First-principles data

DFT (r2SCAN) run on CsNb3SnSb4 (P6/mmm) finished: volume = 30.8 Å^3/atom
r2SCAN+U run on Li3FeF6 (R3) finished: volume = 9.8 Å^3/atom
r2SCAN+rVV10 run on Cs3H(SH)2 (C2) finished: volume = 26.8 Å^3/atom
r2SCAN+rVV10 run on stillwellite-type SrBPO5 finished: volume = 11.4 Å^3/atom; vs experiment: volume 11.75 Å³/atom (diffraction)
DFT (r2SCAN) run on LaTiTaO6 (P312) finished: volume = 13.5 Å^3/atom
DFT (r2SCAN) run on Li5Ir2GaSi2 (R-3m) finished: volume = 14.6 Å^3/atom
r2SCAN+rVV10 run on Zr10Sb6I (P-31m) finished: volume = 22.2 Å^3/atom
r2SCAN+rVV10 run on Sn2GeBr6 (C2/m) finished: volume = 29.4 Å^3/atom
DFT (r2SCAN) run on Na2SO4 (Cmcm) finished: volume = 12.3 Å^3/atom; vs experiment: volume 12.57 Å³/atom (diffraction)
DFT (r2SCAN) run on Sr2AgBiS4 (Cmmm) finished: volume = 25.2 Å^3/atom
DFT (PBEsol) run on Ti4CdInC2 (P-6m2) finished: volume = 14.6 Å^3/atom
DFT (r2SCAN) run on Li2Mg2In (R3m), nonmagnetic calculation finished: volume = 19.7 Å^3/atom